Cs3PaPu2S6 in C2/m
functional: r²SCAN+rVV10
V/N: 30.1 Å^3/atom

CeNa<sub>3</sub>Pr<sub>2</sub>S<sub>6</sub> in C2/m
functional: r²SCAN+rVV10
V/N: 24.5 Å^3/atom

Rb3NpF8 in I4/mmm
functional: r²SCAN+U
V/N: 19.1 Å^3/atom

Cl<sub>8</sub>Hg<sub>2</sub>Os in C2/m
functional: r²SCAN+rVV10
V/N: 26.9 Å^3/atom

C<sub>5</sub>IMnO<sub>5</sub> in Cmcm
functional: r²SCAN+U+rVV10
V/N: 17.1 Å^3/atom
experimental value: volume 18.07 Å³/atom (150 K, diffraction)

Cr<sub>2</sub>La<sub>2</sub>O<sub>7</sub>Ra in I4/mmm
functional: r²SCAN+U
V/N: 13.4 Å^3/atom

UH4C8O6 in P-1, #2
functional: r²SCAN+rVV10
V/N: 11.5 Å^3/atom
experimental value: volume 11.97 Å³/atom (293 K, diffraction)

BaO<sub>2</sub> in Cmce
functional: r²SCAN
V/N: 17.6 Å^3/atom
experimental value: BaO2 (I4/mmm): volume 16.33 Å³/atom (diffraction)

C<sub>3</sub>Ce<sub>2</sub>Ni<sub>5</sub> in P4/mbm
functional: r²SCAN
V/N: 13.4 Å^3/atom

Mn5In3O12 in P1
functional: r²SCAN+U
V/N: 10.6 Å^3/atom

Al<sub>2</sub>Pd<sub>3</sub>Y<sub>3</sub> in P6<sub>3</sub>/mcm
functional: r²SCAN
V/N: 20.3 Å^3/atom

MgMn3C in P4mm
functional: r²SCAN
V/N: 13.4 Å^3/atom